Computed values

- MgO, temperature: 300, grain: 20: Boltzmann equation in PET-MAD, on a structure that the potential relaxed and DFT didn't share of the lattice thermal conductivity that is tunnelling between modes at 300 K by the Boltzmann equation in a learned potential 0.00 %, share of the heat-carrying phonons' scattering that is by four-phonon collisions at 300 K by the Boltzmann equation in a learned potential 10.0 %, free path beyond which half of the heat is carried at 300 K by the Boltzmann equation in a learned potential 33.7 nm, lattice thermal conductivity along a at 300 K by the Boltzmann equation in a learned potential 53.26 W/(m K), lattice thermal conductivity along b at 300 K by the Boltzmann equation in a learned potential 53.26 W/(m K), lattice thermal conductivity along c at 300 K by the Boltzmann equation in a learned potential 53.26 W/(m K); vs experiment: thermal conductivity = 52 W/(m K) (300 K, handbook value), thermal conductivity = 38 W/(m K) (polycrystal, 311 K, spectroscopically pure)
- MgNiPd2O6 in Cmmm: r2SCAN+U formation energy -1.19 eV per atom
- PbInSeI in Pmmn: r2SCAN+rVV10 magnetic moment 0.00 μB per atom
- HfTa2 in P-3m1, spin-orbit: if heavy: Eliashberg theory (on r2SCAN's linear response, with PBEsol's spin-orbit correction) superconducting temperature by isotropic Eliashberg theory in r2SCAN, with any correction for spin-orbit coupling 12.0 K, superconducting temperature by anisotropic Eliashberg theory in r2SCAN, with any correction for spin-orbit coupling 12.3 K, electron-phonon coupling λ 1.45, logarithmic mean energy of the phonons that couple 9.7 meV, Sommerfeld coefficient γ in r2SCAN, with any correction for spin-orbit coupling 23.94 mJ/(mol K²), London penetration depth without defects in r2SCAN, with any correction for spin-orbit coupling 61 nm
- orthorhombic GeS in Pnma: r2SCAN+D4 exfoliation energy 26.9 meV/Å²
- MgZn$_3$Sb$_4$ in Pc, temperature: 300: Boltzmann equation in r2SCAN+rVV10 mean lattice thermal conductivity at 300 K by the Boltzmann equation in r2SCAN 1.61 W/(m K), lattice thermal conductivity in its worst direction at 300 K by the Boltzmann equation in r2SCAN 1.52 W/(m K), ratio of the best direction's lattice thermal conductivity to the worst's at 300 K by the Boltzmann equation in r2SCAN 1.13, mean width of the phonons, as a share of their frequency, at 300 K by the Boltzmann equation in r2SCAN 3.75 %, share of the lattice thermal conductivity that is tunnelling between modes at 300 K by the Boltzmann equation in r2SCAN 8.96 %
- NaLi$_5$Zn$_3$Se$_3$S$_3$ in P31m: r2SCAN, of the electrons alone, at long wavelengths birefringence 0.113, refractive index 2.217
- DyMg$_7$ in I4/mmm: r2SCAN meta-GGA ratio of the second-greatest to the greatest of the three principal plasma energies 1, share of sunlight that a flat surface absorbs 25 %, transmittance of daylight through a film 200 nm thick 0.00 %, plasmonic quality −ε1/ε2 at 555 nm 1.15, reflectance at 555 nm 76 %, contrast of the reflectance between polarisations at 555 nm 1 points